* WSe2 (space group P-6m2): DFT-HSE06 electronic contribution to the dielectric constant 11.2, real part of the refractive index 3.34, birefringence 1.299, sub-gap reflectivity R 0.291, electronic part of the polarisability (α_el) 11.5 Å³ per formula unit [observed: WSe2 (P63/mmc): refractive index = 4.5; WSe2 (layered, uniaxial, P63/mmc): size of the birefringence = 1.34 (at 1550 nm, optically negative, spectroscopic ellipsometry)]
* NbScO4 (space group C2/m), absolute temperature 600 K: DFT-r2SCAN intragrain lattice thermal conductivity along a for a grain size of 100 nm 3.0 W/(m K), intragranular κ_lat along the b axis (grain size 100 nm) 5.6 W/(m K), lattice thermal conductivity along the c axis within a single 100 nm grain 2.9 W/(m K)
* SnGaBa2As (space group P21/m), p-type conduction: HSE06 + spin-orbit coupling maximum power factor per unit relaxation time (PF/τ) at 300 K 4.2 ×10¹⁰ W/(m K² s), maximum power factor per unit relaxation time (PF/τ) at 600 K 11 ×10¹⁰ W/(m K² s), maximum power factor per unit relaxation time (PF/τ) at 900 K 16 ×10¹⁰ W/(m K² s)
* Al2CaSiO6 (space group Cc), absolute temperature 600 K: DFT-r2SCAN intragrain lattice thermal conductivity along a for a grain size of 100 nm 3.4 W/(m K), intragranular κ_lat along the b axis (grain size 100 nm) 3.5 W/(m K), lattice thermal conductivity along the c axis within a single 100 nm grain 4.3 W/(m K)
* Ca4SiN4 (space group P21/c), absolute temperature 600 K: DFT-r2SCAN ω at 50% κ_ph accumulation (100 nm grains) 72 1/cm, ω at 90% κ_ph accumulation (100 nm grains) 263 1/cm
* GdMn2O5 (space group Pbam): r2SCAN+U root mean square displacement (RMSD) of O along the crystallographic a axis at 298 K 0.078 angstrom, rms vibrational amplitude of O in the b direction at 298 K 0.071 angstrom, u_rms,∥c(O, 298 K) 0.065 angstrom
* Ca3Sr5Te8 (space group R-3m), absolute temperature 300 K: r2SCAN+rVV10 intragrain lattice thermal conductivity along a for a grain size of 100 nm 3.8 W/(m K), intragranular κ_lat along the b axis (grain size 100 nm) 3.8 W/(m K), lattice thermal conductivity along the c axis within a single 100 nm grain 4.0 W/(m K)
* BaPtGe (space group P213): r2SCAN + spin-orbit coupling (remark: The undoped crystal's own electrons and holes change the coefficient by 10 μV/K or more up to 10²¹ per cm³ at 300 K, up to 10²¹ at 600 K and up to 10²¹ at 900 K, and the second set's often at heavier doping and lower temperature too. Those values hang on the overlap, and on giving electrons and holes the same relaxation time. HSE06 gives these bands no gap) 300 K intrinsic carrier concentration 1e+21 cm⁻³, 600 K intrinsic carrier concentration 1e+21 cm⁻³, 900 K intrinsic carrier concentration 1.1e+21 cm⁻³
* In2SnTe (space group I-42d), holes: HSE06 + spin-orbit coupling thermopower S with 1e+18 carriers/cm³ at 300 K 423 μV/K, thermopower S with 1e+19 carriers/cm³ at 300 K 244 μV/K, thermopower S with 1e+20 carriers/cm³ at 300 K 93 μV/K, thermopower S with 1e+21 carriers/cm³ at 300 K 34 μV/K
* Al2Ba3N4 (space group Pnna), absolute temperature 600 K: DFT-r2SCAN median v_g of heat-carrying phonons along the direction of lowest κ 1.6 km s⁻¹, median lifetime of the phonons responsible for heat conduction along the hardest heat-flow direction 3.2 ps
* GaIn7P8 (space group F-43m), absolute temperature 600 K: r2SCAN+rVV10 median mean free path of heat-carrying phonons 180 nm, median phonon group velocity (heat-carrying modes) 2.3 km s⁻¹, median τ of heat-carrying phonons 70 ps
* Sr7CaPd2O12 (space group R32): DFT-r2SCAN (remark: signs depend on the cell's orientation) ionic contribution to the clamped EO tensor element r11 -0.39 pm/V, ionic contribution to the clamped EO tensor element r41 0.22 pm/V